PET-OMat-S (machine-learned potential) predicts that Zr2Se (space group P63/mmc) has a cell volume per atom of 22.0 A^3/atom. Experimentally, Zr2Se (Pnnm) has a volume of 19.91 Å³/atom (diffraction).
PBEsol predicts that Sr3VPO8 (space group R3m) has a cell volume per atom of 13.2 A^3/atom.
r2SCAN+rVV10 gives YScAg2S4 (space group Cmm2) a cell volume per atom of 20.3 A^3/atom.
r2SCAN+rVV10 predicts that Ba2SnO4 (space group Pbam) has a cell volume per atom of 16.6 A^3/atom. Measurements on Ba2SnO4 (I4/mmm) find a volume of 16.17 Å³/atom (diffraction).
PBEsol gives In4BSb5 (space group R3m) a cell volume per atom of 31.2 A^3/atom.
r²SCAN gives SrCo2Ge2 (space group I4/mmm) a cell volume per atom of 17.5 A^3/atom.
PBEsol predicts that MoAl (space group Pm-3m) has a cell volume per atom of 14.9 A^3/atom.
r2SCAN+SOC predicts that Ti3Co2Ir3 (space group P-62m) (-1.2% [0001] uniaxial strain) has a cell volume per atom of 13.6 A^3/atom.
PET-MAD-S 1.6 (machine-learned potential) gives Ta4SbAs7 (space group P1) a cell volume per atom of 18.7 A^3/atom.
r2SCAN+D4 gives In3Ga2P2Sb3 (space group R3m) a cell volume per atom of 28.6 A^3/atom.
HSE06 predicts that Sn2Ge4SiC (space group Fmm2) has a cell volume per atom of 21.8 A^3/atom.
r²SCAN gives SrLaAuSTe2 (space group Cmcm) (-0.8% isotropic strain within the (001) plane) a cell volume per atom of 29.1 A^3/atom.
HSE06 predicts that WPtAu (space group I4mm) has a cell volume per atom of 15.9 A^3/atom.
MACE-MPA-0 (machine-learned potential) gives IST (In3SbTe2) (space group I4/mmm) a cell volume per atom of 30.0 A^3/atom.
spline MEAM (force field) gives α-titanium (space group P63/mmc) (+0.5% isotropic strain within the (10-10) plane) a cell volume per atom of 17.5 A^3/atom. As measured, unstrained Ti (P63/mmc) has a volume of 17.64 Å³/atom (diffraction).
r²SCAN predicts that Ag2GaO4 (space group I41/a) has a cell volume per atom of 11.5 A^3/atom.
rev-vdW-DF2 gives 2H-WS2 (space group P63/mmc) (+1.5% uniaxial strain along [11-20]) a cell volume per atom of 18.1 A^3/atom. When unstrained WS2 (P63/mmc) is measured, the volume is 17.68 Å³/atom (diffraction).
WC predicts that InHCl (space group Immm) has a cell volume per atom of 30.1 A^3/atom.
PBEsol predicts that WTaN2 (space group P3m1) has a cell volume per atom of 12.2 A^3/atom.
PBEsol0 predicts that rock-salt GeSe (space group Fm-3m) has a cell volume per atom of 21.1 A^3/atom. When GeSe (Pnma) is measured, the volume is 22.57 Å³/atom (diffraction).
r²SCAN gives RuNiCu (space group P3m1) a cell volume per atom of 12.0 A^3/atom.
r2SCAN+SOC predicts that HgSnSe (space group Cmme) (pressurized to 6 GPa) has a cell volume per atom of 23.8 A^3/atom.
PBEsol predicts that PbCd5Se6 (space group C2/m) has a cell volume per atom of 23.2 A^3/atom.
HISS+SOC gives Al2TaNbS8 (space group Immm) a cell volume per atom of 19.9 A^3/atom.